How well do first-principles methods describe Cs7O (P-6m2)?

Volume. In the lab it is 87.07 Å³/atom (diffraction). Calculations give 93.95 Å³/atom with r²SCAN.